Computed values

AlLaZnIn2 intermetallic (I-4m2, no. 119), at the lattice parameters of MgLaZnIn2; r²SCAN+SOC; DOS within ~0.2 eV of EF 0.441 states/eV per atom
IrCdRbBr4Cl2 (C2, no. 5), (100) biaxial strain, ε = +2.4%; r²SCAN; calculated band gap Eg 2.22 eV
Mg2Pd (P-3m1); AM05; DOS within ~0.2 eV of EF 0.361 states/eV per atom
strontium chromium niobium oxide (Sr2CrNbO6) (C2/m, no. 12), at p = 4 GPa; r²SCAN (remark: not the ground state); softest optical mode frequency at q = 0 (negative if unstable) 40.38 1/cm
CaLaNiCu intermetallic (Amm2, no. 38), -4.5% strain along [001], no Poisson relaxation; HSEsol; DOS within ~0.2 eV of EF 0.555 states/eV per atom; mean carrier speed at the Fermi energy 4.320 10⁵ m/s; E_strained − E_unstrained 8.856 meV atom⁻¹; tension-positive uniaxial stress -3.104 GPa
calcium iridium copper silicide (CaIrCuSi2) (I-4m2, no. 119); MACE-MPA-0 (machine-learned potential); softest optical mode frequency at q = 0 (negative if unstable) 106.4 1/cm
HfZr2S2Se2Te2 (Cm), +1.2% biaxial strain in the (001) plane; r²SCAN+D3(BJ); DOS within ~0.2 eV of EF 0.075 states/eV per atom; E_strained − E_unstrained 1.493 meV atom⁻¹; ⟨σ∥⟩ (tension positive) 0.736 GPa
LiSeAsS (Pm, no. 6); GGA-PBEsol; Debye temperature from elastic wave velocities 289.7 K
calcium beryllium selenide (CaBeSe2) (Cm, no. 8); GGA-PBEsol (remark: doubtful); mh* (harmonic average over directions) 1.067 m_e
lanthanum copper tin sulfide (LaCuSnS3) (Ama2, no. 40); GGA-PBEsol; enthalpy of formation -1.11 eV per atom
orthorhombic tridymite (SiO2) (C222_1, no. 20), under uniaxial strain of +0.8% in the [100] direction; SCAN+rVV10; V/N 14.5 Å³/atom; vs experiment: unstrained SiO2 (C2221): volume = 15.08 Å³/atom (diffraction)
FeIr5 intermetallic (Cmmm, no. 65), under uniaxial strain of -1.2% in the [100] direction; PET-OMat-S (machine-learned potential); highest Γ-point phonon frequency of the simulation cell 212.9 1/cm; E_strained − E_unstrained 2.071 meV atom⁻¹; tension-positive uniaxial stress -3.968 GPa
Ga5N3As2 (R3m, no. 160), (10-10) biaxial strain, ε = -2%; r²SCAN; V/N 15.1 Å³/atom
Sr2SBr2 (R-3m, no. 166); vdW-DF-cx; V/N 32.5 Å³/atom
cesium zinc fluoride (Cs2ZnF4) (I4/mmm, no. 139); r²SCAN; effective mass of electrons 0.46 m_e
hexagonal SnTi3; GGA-PBEsol (remark: without LO-TO splitting); highest-frequency Γ mode without LO–TO splitting 270 1/cm